First-principles data

| formula | space group | method | unit cell dimension a [Å] | c [Å] | expt. |
|---|---|---|---|---|---|
| ZnPtF6 | R-3 | PBEsol | 5.002 | 13.74 | a = 4.98, c = 13.82 Å (diffraction) |